First-principles data

monoclinic ordered Ba2ZnAs0.5P0.5Bi (space group Cm), (001)-plane biaxial strain: +3% / PET-OMat-S+D3(BJ) (machine-learned potential) / atomic volume: 34.4 Å³ per atom
MnFeAs (space group P4/nmm) / DFT (PBE) / atomic volume: 13.6 Å³ per atom [experiment: volume 14.00 Å³/atom (diffraction)]